First-principles data

1. TaW4GeSi9 in I4mm, +1% biaxial strain in the (001) plane: PET-OMAD-S (machine-learned potential) volume 13.9 Å3/atom
2. WZ indium(III) arsenide, -1.5% biaxial strain in the (0001) plane: PET-OMAD-S (machine-learned potential) volume 27.7 Å3/atom [experimental value: unstrained InAs (F-43m): volume 27.79 Å³/atom (diffraction)]
3. chalcopyrite SnMgP$_2$: PBE lowest Γ-point phonon frequency excluding acoustic modes (imaginary reported as negative) 84.93 cm^-1
4. GeZrO4 in P-4m2: PBE formation energy per atom -2.23 eV per atom